Simulation summary

Task: estimate the hybrid DFT (HSE06) result for CoPd2CuSn4 (P3m1) (remark: doubtful: it includes the strain energy of another functional's geometry).
Answer: enthalpy of formation -0.24 eV per atom

Task: estimate the DFT (PBEsol) result for YTaO$_4$ (P-4m2, no. 115) (under 5 GPa pressure).
Answer: direction-averaged hole mass m$_h$ (harmonic mean) 1.312 m₀

Q: What does DFT (r2SCAN) give for Au7Pb (Fm-3m)?
A: The C$_{11}$ is 136.3 GPa and the C$_{12}$ is 118.8 GPa.

Q: What does DFT-LDA give for CuIn$_5$ (P4/mmm, no. 123) (biaxial ε$_∥$ = -4.5%, (100) plane)?
A: The V/N is 21.5 Å3/atom.

Task: estimate the HSE06+D3(BJ) result for ZrPtSe$_3$Te (Cm, no. 8) (remark: doubtful: it includes the strain energy of another functional's geometry).
Answer: enthalpy of formation -0.83 eV per atom

Task: estimate the PET-OMat-S (machine-learned potential) result for TiPtGe$_2$ (Pmc2$_1$, no. 26) (+3% axial strain in the [010] direction) (remark: doubtful: it relaxed to a cell whose proportions differ from the given one's by over 8%).
Answer: strain energy E$_s$ 3.170 meV/atom and uniaxial stress σ (positive in tension) 1.898 GPa

Q: What does DFT (PBEsol) give for LiFeBr2I2 (C2) (+0.75% biaxial strain in the (001) plane)?
A: The net magnetic moment μ is 0.00 μB per atom.

Task: estimate the PET-OMAD-S (machine-learned potential) result for Cu$_2$HgSnS$_2$Se$_2$ (C2, no. 5).
Answer: enthalpy of formation -0.30 eV per atom

When UPSe (P4/nmm) is measured, the volume is 21.30 Å³/atom (diffraction).
Task: estimate the PET-OMat-S (machine-learned potential) result for UPSe (P4/nmm, no. 129).
Answer: V/N 20.7 Å3/atom

Task: estimate the MACE-MPA-0 (machine-learned potential) result for MnFeNi$_4$ (Pmmm, no. 47) (remark: without LO-TO splitting).
Answer: highest optical phonon frequency at Γ 235 1/cm

Task: estimate the DFT (r2SCAN) result for ordered Ge$_{0.75}$Si$_{0.25}$ (C2/m, no. 12) (+0.5% axial strain in the [100] direction) (remark: doubtful).
Answer: electron effective mass 0.17 m₀

Q: What does revTPSS give for Pd$_3$Ag$_2$Sn (Cmmm, no. 65) (remark: doubtful: it includes the strain energy of another functional's geometry)?
A: The enthalpy of formation is -0.33 eV per atom.

Q: What does WC give for Mn2Fe2PtNi3 (I4mm) (remark: doubtful: it includes the strain energy of another functional's geometry)?
A: The enthalpy of formation is -0.05 eV per atom.

When unstrained Gd2CuO4 (I4/mmm) is measured, the volume is 12.85 Å³/atom (diffraction).
Q: What does MACE-MPA-0 (machine-learned potential) give for Gd$_2$CuO$_4$ (I4/mmm, no. 139) (-1.6% axial strain in the [100] direction)?
A: The V/N is 12.9 Å3/atom.

Task: estimate the LAK result for MoFe2AuN (P4/mmm) (remark: doubtful).
Answer: enthalpy of formation 0.03 eV per atom

Q: What does DFT (PBEsol) give for Sr3TeS6 (C2/m)?
A: The enthalpy of formation is -1.08 eV per atom.

Task: estimate the hybrid DFT (HSE06) result for Rh$_5$TlAl$_4$ (P4/mmm, no. 123) (shear strain of +2.4% between the [100] and [001] directions).
Answer: calculated E$_{gap}$ 0.00 eV

Q: What does DFT (PBEsol) give for strontium magnesium lead nitride (SrMg3PbN4) (Cm) (-3% [001] uniaxial strain)?
A: The direction-averaged hole mass m$_h$ (harmonic mean) is 2.110 m₀, the strain energy E$_s$ is 5.767 meV/atom and the uniaxial stress σ (positive in tension) is -4.150 GPa.

Q: What does PET-OMat-S (machine-learned potential) give for NaAlS$_2$ (I-42d, no. 122) (remark: without LO-TO splitting)?
A: The highest optical phonon frequency at Γ is 429 1/cm.

Q: What does DFT (PBEsol) give for LaCrRh6 (P4/mmm)?
A: The calculated E$_{gap}$ is 0.00 eV.

Q: What does hybrid DFT (HSE06) give for HgMoO$_4$ (P2/c, no. 13)?
A: The absorption edge at α = 10 μm⁻¹ is 3.668 eV, the reflectivity at 589 nm is 18.95 %, the RI at 589 nm is 2.542, the extinction coefficient at 589 nm is 0.000, the RI at 193 nm is 1.870 and the extinction coefficient at 193 nm is 1.591.

Q: What does LDA+U give for Mn2NiO8 (P-3) (spins 120° spiral)?
A: The net magnetic moment μ is 0.00 μB per atom.

Q: What does r²SCAN+rVV10 give for WNb$_3$S$_7$Te (Pm, no. 6) (under 1.5 GPa pressure)?
A: The V/N is 19.7 Å3/atom.

Q: What does DFT (PBEsol) give for NaCd$_2$GaO$_4$ (I-42m, no. 121)?
A: The compression modulus is 82 GPa.